* InSbPAs (Pmm2): revTPSS average DOS within approximately ±0.2 eV of the Fermi level 0.266 states/eV per atom
* Bi2OSCl2 (P-4m2): SevenNet-l3i5 (machine-learned potential) ΔHf -0.7 eV atom⁻¹
* monoclinic AlNbO4: GGA-PBE length of lattice vector a 12.26 Å, b 3.796 Å, c lattice constant 6.542 Å, crystal density 4.212 g/cm3, mean distance to the closest neighbouring atom 1.876 Å, ∠(a, c) of the conventional cell 107.8 degrees; vs experiment: a = 12.156, b = 3.735, c = 6.489 Å (X-ray powder diffraction, on the paper's own axes)
* NbAl5 intermetallic (P6322, #182), +1.6% strain applied along the [0001] axis: GGA-PBE E_strain 1.471 meV/atom, uniaxial stress (tension positive) 2.142 GPa
* SnAs2O7 (P21/c, #14): HSE06@PBE theoretical energy band gap 3.8 eV
* ordered Sn0.5Ge0.5Te (C2/m, #12), atomic ordering with R-3m symmetry: r²SCAN relative energy vs. C2/m ordering -10.07 meV/atom
* ordered Sn0.25Si1.25Ge0.5C (P3m1, #156), +1.5% (10-10) biaxial strain: GFN1-xTB (tight binding) average DOS within approximately ±0.4 eV of the Fermi level 0.109 states/eV per atom, E_strain 5.543 meV/atom, mean in-plane stress (negative in compression) 3.684 GPa
* titanium niobium tantalum carbide (Ti2NbTa2C5) (R3m, #160): GGA-PBE theoretical energy band gap 0.0 eV
* ordered Hf0.5Ti0.5TaO4 (Cmm2, #35): GGA-PBEsol average DOS within approximately ±0.4 eV of the Fermi level 0.443 states/eV per atom, spin polarisation in the vicinity of the Fermi level 43.07 %, largest atomic spin magnetic moment 0.812 Bohr magnetons
* W4Se3Te5 (Pm), +1% biaxial strain in the (001) plane: r2SCAN+D3(BJ) average DOS within approximately ±0.4 eV of the Fermi level 0.225 states/eV per atom, E_strain 2.909 meV/atom, mean in-plane stress (negative in compression) 1.907 GPa
* InGaSbAs (P3m1): PET-MAD-S 1.6 (machine-learned potential) arithmetic mean of the Voigt and Reuss shear moduli 28.75 GPa, E_VRH 72.95 GPa, C11 94.18 GPa, C12 36.97 GPa, C13 24.81 GPa, C33 111.7 GPa
* NaHSeO4 (P21/c, #14): r²SCAN length of lattice vector a 5.255 Å, b 7.908 Å, c lattice constant 9.277 Å, crystal density 3.095 g/cm3, mean distance to the closest neighbouring atom 1.554 Å, ∠(a, c) of the conventional cell 111.6 degrees; vs experiment: a = 5.295, b = 7.873 Å (diffraction structure determination, on the paper's own axes)
* HfSiO4 (Imm2, #44), at a pressure of 7.5 GPa: r²SCAN hole effective mass (harmonic mean over directions) 2.284 mₑ
* lanthanum gallium oxide (LaGaO3) (Imma, #74), +0.75% strain applied along the [001] axis: PBE+D3 atomic volume 12 A^3/atom; vs experiment: unstrained LaGaO3 (Pnma): volume 11.78 Å³/atom (diffraction)
* GaLuO3 (R32): GGA-PBEsol theoretical direct band gap 2.750 eV
* indium gallium aluminum phosphide (InGaAlP3) (Cm, #8), at a pressure of 2 GPa: MACE-MPA-0 (machine-learned potential) atomic volume 22 A^3/atom
* SnZrGe2Se8 (Pmm2): r2SCAN+rVV10 average DOS within approximately ±0.4 eV of the Fermi level 0.384 states/eV per atom
* cesium iron titanium fluoride (Cs2Fe3TiF12) (C2/m, #12): PBE+U largest atomic spin magnetic moment 3.780 Bohr magnetons
* FeSi-type MnSi: GGA-PBE average DOS within approximately ±0.2 eV of the Fermi level 0.610 states/eV per atom, spin polarisation in the vicinity of the Fermi level -54.07 %, largest atomic spin magnetic moment 1.039 Bohr magnetons; vs experiment: ordered moment 0.4 μB (cubic B20, for Mn, 0 K)
* ordered W0.25Mo0.75Te2 (P-6m2, #187), +1% strain applied along the [0001] axis: DFT-LDA theoretical direct band gap 0.952 eV
* Fe3SbO7 (R3m, #160): CHGNet 0.3.0 (machine-learned potential) C44 33.76 GPa, Poisson's ratio (Hill) 0.377, polycrystalline P-wave velocity 5.103 km s⁻¹, aggregate shear-wave velocity VS 2.266 km s⁻¹, θD^el 320.6 K
* MnCoPtNi intermetallic (Pmmm, #47): GGA-PBEsol electronic DOS g(EF) 0.983 states/eV per atom, average vF 2.894 10⁵ m/s, spin polarisation in the vicinity of the Fermi level 38.73 %, largest atomic spin magnetic moment 2.770 Bohr magnetons
* ZnSiO3 (Imm2, #44), Imm2 before geometry optimization: GGA-PBEsol hole effective mass (harmonic mean over directions) 0.973 mₑ, arithmetic mean of the Voigt and Reuss shear moduli 92.76 GPa, E_VRH 243.0 GPa, Poisson's ratio (Hill) 0.310, polycrystalline P-wave velocity 7.911 km s⁻¹
* indium aluminum antimonide (InAl2Sb3) (P3m1, #156): GGA-PBE bulk modulus B 45 GPa